formula  space group  system  method  calculated Eg [eV]  lab value
δ-GaSe  P63mc  sheet, 3 layers  HSE06@PBE  1.94  GaSe (P63mc): band gap = 3.5 eV (film, 1 layer, 77 K, scanning tunnelling spectroscopy)